When Ni$_4$La$_3$Si$_4$ (Immm, orthorhombic) is calculated with r2SCAN, the calculated band gap is 0.00 eV. When it is measured, the band gap is 0 eV (a metal, no gap).
When RhBiS (P2$_1$3, cubic) is calculated with r2SCAN+rVV10, the calculated least direct gap is 0.95 eV.
When W$_3$Ta$_5$ZrLa (P4/nmm, tetragonal) is calculated with r2SCAN, the energy of formation is -0.01 eV per atom.
When the CH$_3$Cl model is calculated with VASP (vdW-DF2), the lattice energy is 39.9 kJ/mol, the molar volume is 37.5 cm³/mol and the density is 1.35 g/cm³.
We ran VASP (PBEsol with hybrid band edges) on phosphorus-doped CdTe with a dopant concentration of 10^16.8 cm⁻³, grown at 485 °C and anion share 0.42 (remark: in holes, at the solubility limit) and found that its log10 of the doping limit per cm³ is 16.45.
We ran r2SCAN on a (111)-oriented OsReZr$_2$ surface (Fm$\bar{3}$m, cubic) and found that its surface energy is 2.85 J/m².
When GaSb, doped with 10^19.65 cm⁻³ Be, grown at 600 °C with anion share 0.54 is calculated with VASP (PBEsol), the log10 of the holes per cm³ is 19.68, the acceptor level is 0.0100 eV, the log10 of the compensating charge per cm³ is 14.3, the log10 of the solubility per cm³ is 20.32 and the supersaturation is -0.314 eV.
We ran r2SCAN+rVV10 on AlInMgO$_4$ (C2/m, monoclinic) and found that its net moment is 0.00 μB per atom.
When beta-thulium disilicate is calculated with r2SCAN (remark: 4f levels left out), the calculated least direct gap is 5.49 eV.
We ran r2SCAN on AlV$_2$B$_5$ (R$\bar{3}$m, rhombohedral) and found that its volume is 8.5 Å³ per atom.
When Ba–O in 25 nm of Ga24In12N36 is calculated with VASP (HSE06 on PBE+U geometries), the level above the valence edge is 0.6651 eV, the barrier to electron capture is 0.458 eV and the log10 of the SRH lifetime is -4.89 s.
When PbGeS2 (P21/m) is calculated with HSE06, the calculated least direct gap is 1.20 eV.
When Al2O3: α-Al2O3 with 1 F and 2 O added, in charge state −1, structure 366182 is calculated with our DFT code (PBEsol), the energy from the start is -0.87 eV.
When Ga$_4$NiGd (Cmcm, orthorhombic) is calculated with r2SCAN, the net moment is 0.00 μB per atom.
We ran HSE06 with charged-cell correction on tantalum-doped WSe$_2$ with a dopant concentration of 10^20.65 cm⁻³, grown at 1000 °C and anion share 0.6 and found that its acceptor level is 0.151 eV.
We ran r2SCAN on PtEr$_2$ (Fm$\bar{3}$m, cubic) (remark: 4f levels left out) and found that its calculated band gap is 0.00 eV.
When a (010)-oriented CrB-type calcium monosilicide surface (Cmcm, orthorhombic) is calculated with r2SCAN+rVV10, the work function is 1.99 eV.
When Au$_2$SrGe$_2$ (I4/mmm, tetragonal) is calculated with PBE, the volume is 22.1 Å³ per atom. Measurements on it find a volume of 21.05 Å³/atom (diffraction).
When a (131)-oriented Ga$_2$NiLa surface (Cmcm, orthorhombic) is calculated with PET-MAD (on structures that it relaxed, not DFT), the barrier to splitting gaseous NH3 by a learned potential, which relaxed the structures is 0.08 eV and the barrier to splitting adsorbed NH3 by a learned potential, which relaxed the structures is 1.00 eV.
When Cu-covered Ir(111) under a strain of +2% at 0 °C is calculated with RPBE energies in a Boltzmann average over cells with 0 to 3 CO, the CO coverage is 0.25 ML.
We ran r2SCAN+rVV10 on Hg$_2$CaF$_6$ (Immm, orthorhombic) and found that its energy of formation is -2.54 eV per atom.
We ran r2SCAN on Si: silicon with 2 B added and 3 Si removed, in charge state −1, structure 00a8cc and found that its energy from the start is -0.31 eV.
We ran r2SCAN on AlMgLiF$_6$ (P312, trigonal) and found that its volume is 10.4 Å³ per atom.
When GaRhMg (Pnma, orthorhombic) is calculated with r2SCAN, the volume is 16.1 Å³ per atom.